How well do first-principles methods describe CsC (P-62m)?

Lattice constant a: calculated: r2SCAN meta-GGA 8.609 Å | lab: 8.637 Å